DFT results

At the OFR2 level, zinc-blende GaAs (F-43m) shows a V/N of 22.5 Å³ per atom. In the lab, it shows a volume of 22.59 Å³/atom (diffraction). According to HISS, VNi6Cd (P4/mmm, #123) has a density of electronic states g(E) within roughly 0.2 eV on either side of the Fermi level of 0.355 states/eV per atom. According to LDA, SbTaO4 (Cmc21, #36) (remark: doubtful: it includes the strain energy of another functional's geometry) has a formation energy from the elements of -2.54 eV/atom. At the GFN1-xTB (tight binding) level, Pb6CdSTe6 (R3m) (-0.75% biaxial strain in the (0001) plane) shows an E(ε) − E(0) of 0.683 meV atom⁻¹ and a mean in-plane stress σ∥ (positive = tensile) of -0.513 GPa. At the HSE06 level, ordered BeCd0.5Hg0.5S2 (I-4, #82) (remark: without LO-TO splitting) shows an ω_max(Γ) of 534 cm-1. At the LDA level, ordered Cd0.75Zn0.25Se0.5Te0.5 (Amm2, #38) shows a bulk elastic modulus of 52 GPa. At the LDA level, SnGe5 (Imm2, #44) (+4.5% biaxial strain in the (010) plane) shows a density of electronic states g(E) within roughly 0.2 eV on either side of the Fermi level of 0.059 states/eV per atom, an E(ε) − E(0) of 40.68 meV atom⁻¹ and a mean in-plane stress σ∥ (positive = tensile) of 5.624 GPa. At the r²SCAN level, Mg6ZnO7 (R-3m, #166) shows a calculated minimum direct band gap of 4.316 eV.